First-principles data

compound, symmetry, method, average volume per atom [Å3/atom], expt.
Y8Ge5As, #82, DFT-r2SCAN, 24.5, -
TaTe3, Cmcm, optB86b-vdW, 26.5, -
SrMgCl4, #13, DFT-r2SCAN, 25.3, -
Rb2Sn2O3, #166, DFT-r2SCAN, 23.3, volume 23.07 Å³/atom (diffraction)
PbLa2S4, #122, DFT-r2SCAN, 24.5, -
ZnBeTe2, #115, r²SCANh, 25.5, -
Ag4TeSe5, I4/m, DFT-r2SCAN, 21.9, -
Mg3FeO4, #221, r²SCAN+U, 9.6, -